Simulation summary

We ran r²SCAN+D3(BJ) on BiI (space group F-43m) and found that its density of states within about 0.2 eV of the Fermi level is 1.246 states/eV per atom, its mean Fermi velocity is 3.661 10⁵ m/s and its energy relative to the C2/m structure is 1043 meV/atom.

When ZrIr (space group Pmma) is calculated with DFT-PBEsol, the refractive index at 193 nm is 1.648 and the extinction coefficient at 193 nm is 2.603.

We ran PET-OMat-S (machine-learned potential) on Mg3Al2P4 (space group C2/c) and found that its volume is 20.3 Å³/atom.

When InSc3N3Sb (space group P3m1) is calculated with rMS-RPBEl, the theoretical band gap is 0.00 eV.

We ran DFT (r2SCAN) on SrCu2O2 (space group I4_1/amd) (-2% (100) biaxial strain) and found that its volume is 14.4 Å³/atom.

When ordered ZnS0.25Se0.75 (space group Pc) is calculated with hybrid DFT (HSE06), the energy relative to the Pmn21 order is 1.758 meV/atom.

In experiments on Ba2BiTaO6 (R-3), the band gap is 3.2 eV (film, 40 nm, optical absorption). When Ba2BiTaO6 (space group R-3) is calculated with hybrid DFT (HSE06), the theoretical smallest direct gap is 3.639 eV and the median energy of the optical transitions is 7.979 eV.

When Ru2Co7Ni (space group P3m1) (at 20 GPa) is calculated with EV93, the magnetic moment is 1.05 μB/atom.

In experiments on unstrained SnBr2 (Pnma), the band gap is 3.4 eV (powder, 300 K, diffuse reflectance). We ran GW (G0W0@r²SCAN) on stannous bromide (space group Pnma) (+1.5% [001] uniaxial strain) and found that its theoretical smallest direct gap is 3.580 eV.

We ran hybrid DFT (HSE06) on FrKScAgCl6 (space group F-43m) and found that its formation energy is -1.90 eV/atom.

When CdHg2ZnTe4 (space group R3m) (lattice parameters set to MgHg2ZnTe4 values) is calculated with DFT (r2SCAN), the theoretical band gap is 0.28 eV.

We ran PET-MAD-S 1.6 (machine-learned potential) on RbLiPtF6 (space group P-31c) and found that its volume is 16.4 Å³/atom.